{"formula": "SrCaMg4Sb4", "sg": "No. 12", "xc": "DFT (PBEsol)", "incompressibility [GPa]": 42}
{"formula": "NaZn3", "sg": "No. 221", "xc": "PBE+D3(BJ)", "incompressibility [GPa]": 45}
{"formula": "rock-salt SrTe", "xc": "DFT (PBEsol)", "incompressibility [GPa]": 36, "observed": "bulk modulus = 40 GPa"}
{"formula": "Hf3NbC4", "sg": "No. 221", "xc": "DFT (PBEsol)", "incompressibility [GPa]": 272}
{"formula": "AgBiTe2", "sg": "No. 166", "xc": "PET-OMAD-S (machine-learned potential)", "incompressibility [GPa]": 50}
{"formula": "TaWNb2", "sg": "No. 216", "xc": "DFT (PBEsol)", "incompressibility [GPa]": 221}
{"formula": "LiPdGa2", "sg": "No. 225", "xc": "DFT (PBEsol)", "incompressibility [GPa]": 99}
{"formula": "HfNiGe", "sg": "F-43m", "xc": "PET-OMat-S (machine-learned potential)", "incompressibility [GPa]": 142}
{"formula": "Ni3AgIn2", "sg": "No. 187", "xc": "DFT (PBEsol)", "incompressibility [GPa]": 122}
{"formula": "B1 HfC", "xc": "DFT (PBEsol)", "incompressibility [GPa]": 255, "observed": "bulk modulus = 241 GPa (298 K)"}
{"formula": "Rh", "sg": "Fm-3m", "case": "at 20 GPa", "xc": "DFT-LDA", "incompressibility [GPa]": 419, "observed": "Rh (fcc, Fm-3m) at ambient pressure: bulk modulus = 271 GPa"}
{"formula": "YAg", "sg": "No. 166", "xc": "PET-OMAD-S (machine-learned potential)", "incompressibility [GPa]": 68, "observed": "YAg (Pm-3m): bulk modulus = 70.1 GPa (single crystal, from measured single-crystal elastic constants)"}
{"formula": "TiNbH4", "sg": "P4/mmm", "xc": "DFT (PBE)", "incompressibility [GPa]": 159}
{"formula": "LiTlGe", "sg": "No. 216", "xc": "DFT-LDA", "incompressibility [GPa]": 46}
{"formula": "In2AlP2Sb", "sg": "No. 119", "xc": "DFT (PBEsol)", "incompressibility [GPa]": 62}
{"formula": "epsilon-HfH2", "sg": "No. 139", "xc": "DFT (PBEsol)", "incompressibility [GPa]": 158}
{"formula": "L10 CuPd", "sg": "No. 123", "xc": "DFT (PBEsol)", "incompressibility [GPa]": 184}
{"formula": "B8P7N", "sg": "No. 156", "xc": "GFN1-xTB (tight binding)", "incompressibility [GPa]": 177}
{"formula": "D022 TiAl3", "case": "at 6 GPa", "xc": "PET-OMAD-S (machine-learned potential)", "incompressibility [GPa]": 123, "observed": "TiAl3 (I4/mmm) at ambient pressure: bulk modulus = 97 GPa (ultrasonic pulse echo)"}
{"formula": "3C-SiC", "case": "+4.5% biaxial strain in the (110) plane", "xc": "DFT (PBEsol)", "incompressibility [GPa]": 159, "observed": "unstrained SiC (cubic, F-43m): bulk modulus = 225 GPa"}
{"formula": "AlB2-type ZrB2", "xc": "DFT (PBEsol)", "incompressibility [GPa]": 250, "observed": "bulk modulus = 240.1 GPa (single crystal, 300 K, rectangular parallelepiped resonance)"}
{"formula": "zinc-blende GaP", "sg": "No. 216", "case": "-3% biaxial strain in the (111) plane", "xc": "DFT (PBEsol)", "incompressibility [GPa]": 103, "observed": "unstrained GaP (F-43m): bulk modulus = 89.3 GPa"}
{"formula": "Ti2HfCN2", "sg": "No. 107", "xc": "DFT (PBEsol)", "incompressibility [GPa]": 274}
{"formula": "B6Sb5As", "sg": "No. 8", "xc": "DFT (PBEsol)", "incompressibility [GPa]": 111}